Task: estimate the GGA-PBEsol result for Cd3In2O6 (R3m, #160).
Answer: mass density 6.670 g cm⁻³, avg. NN distance r_NN 2.165 Å, cell length a 3.560 Å, c lattice constant 45.11 Å and average In-site bond length (first coordination sphere) 2.191 Å

Task: estimate the GGA-PBEsol result for Zn3SSeTe (Imm2).
Answer: cell volume per atom 23.0 Å³/atom

Q: What does GGA-PBEsol give for Fe6PtCo (P4/mmm, #123)?
A: The net magnetic moment μ is 2.25 μB/atom.

Q: What does GGA-PBE give for TiNbGe2 (Cmmm, #65) (-0.5% biaxial strain in the (001) plane)?
A: The density of states N(E) averaged over approximately E_F ± 0.2 eV is 0.558 states/eV per atom, the mean Fermi velocity ⟨v_F⟩ is 4.070 10⁵ m/s, the E_strained − E_unstrained is 0.439 meV per atom and the mean in-plane stress σ_∥ (positive = tensile) is -0.835 GPa.

Task: estimate the PBE+D3(BJ) result for MnC2O6 (P2_1/c, #14) (-2.4% biaxial strain in the (001) plane).
Answer: cell volume per atom 13.6 Å³/atom
Measurements on unstrained MnC2O6 (C2/c) find a volume of 14.68 Å³/atom (diffraction).

Q: What does GGA-PBE give for PbCdSe2 (P4/mmm) (at 1.5 GPa)?
A: The cell volume per atom is 26.1 Å³/atom.

Task: estimate the SevenNet-0 (machine-learned potential) result for GeCO4 (P2, #3) (remark: without LO-TO splitting).
Answer: top zone-centre optical mode 1158 cm⁻¹

Task: estimate the GGA-PBEsol result for rhodochrosite (MnCO3) (R-3c, #167).
Answer: highest spin moment of any atom 4.124 μB
In experiments on MnCO3 (R-3c), the ordered moment is 5 μB (calcite, for Mn).

Q: What does r²SCAN give for GaPO4 (I-4, #82)?
A: The minimum optical phonon frequency ω_min at the Γ point (imaginary modes negative) is 138.6 cm⁻¹.

Q: What does GGA-PBE give for CdPbP2 (P-4m2) (at 2 GPa) (remark: without LO-TO splitting)?
A: The top zone-centre optical mode is 292 cm⁻¹.

Task: estimate the PBE0 result for BaCaZr2O6 (P4/mmm).
Answer: calculated minimum direct band gap 5.886 eV

Task: estimate the GGA-PBE result for HfNbZrTiO8 (I-4, #82) (remark: doubtful).
Answer: density of states N(E) averaged over approximately E_F ± 0.4 eV 0.347 states/eV per atom and spin polarisation near the Fermi level 29.41 %

Q: What does Stillinger-Weber (force field) give for HgZn2S2Se (Imm2, #44) (remark: without LO-TO splitting)?
A: The top zone-centre optical mode is 446 cm⁻¹.

Q: What does PBE+U give for CsPtCoF5 (Imma, #74)?
A: The cell volume per atom is 17.4 Å³/atom.

Q: What does B3LYP give for In9Al2GaTe3Se9 (P31m, #157) (+2% biaxial strain in the (0001) plane)?
A: The calculated energy band gap is 1.18 eV.

Task: estimate the PET-OMat-S (machine-learned potential) result for ordered Si0.5Ge0.5 (P-6m2, #187) (-0.5% biaxial strain in the (10-10) plane).
Answer: cell volume per atom 21.8 Å³/atom